DFT results

Compound & Symmetry & Case & experiment & Theory & Remark & Result \\
\hline
Bi2Te3 & - & sheet & - & DFT-LDA & without LO-TO splitting & highest phonon wavenumber at q = 0 (without LO–TO splitting) 153 1/cm \\
MgIn2Se4 & R-3m, #166 & - & - & DFT-LDA & - & relative energy E_rel (reference: I-42d structure) -40.35 meV/atom \\
rock-salt ScS & Fm-3m & - & - & DFT-LDA & - & elastic constant C44 39.15 GPa; Poisson's ratio (Voigt–Reuss–Hill average) 0.273; polycrystalline longitudinal sound velocity 7.402 km/s; transverse wave speed cT in a polycrystalline solid 4.136 km/s; Debye temperature from elastic constants 538.2 K \\
SnPbSi4Ge6 & Pm & -3% biaxial strain in the (010) plane & - & optB88-vdW & - & N(E) within ~0.4 eV of EF 0.061 states/eV per atom; total energy per atom referenced to zero strain 19.14 meV/atom; direction-averaged in-plane stress σip (positive for tension) -4.118 GPa \\
Ge2SeTe & P4/mmm, #123 & - & - & PET-MAD-S 1.6 (machine-learned potential) & - & G_VRH 37.30 GPa; E_Hill 91.50 GPa; elastic constant C11 102.7 GPa; elastic constant C12 55.29 GPa; elastic constant C13 9.19 GPa; elastic constant C33 149.2 GPa \\
LaAgOSe & P3m1, #156 & in the unit cell of LaAgOTe & - & HSE & - & calculated band-gap energy 0.56 eV \\
Cd3PSb & Pmm2, #25 & - & - & GGA-PBE & - & N(E) within ~0.2 eV of EF 0.181 states/eV per atom \\
elpasolite Cs2LiYCl6 & Fm-3m, #225 & (110) plane strained biaxially by -0.5% & unstrained Cs2LiYCl6 (Fm-3m): band gap 7.5 eV (estimate from optical spectroscopy) & HSE06@PBE & - & calculated band-gap energy 6.54 eV \\
Li2CdSiS4 & I-4, #82 & -2% uniaxial strain parallel to [001] & - & PET-OMat-S (machine-learned potential) & - & atomic volume 21.2 A^3/atom \\
Ni3Sb2PBr & C2, #5 & - & - & DFT-LDA & doubtful: it includes the strain energy of another functional's geometry & formation energy from the elements -0.14 eV/atom \\
NbMnFe4 & P-6m2, #187 & - & - & GGA-PBEsol & - & total magnetic moment per atom 1.63 μ_B/atom \\
Ni2SO & P4/mmm, #123 & - & - & r²SCAN & doubtful & calculated band-gap energy 0.00 eV \\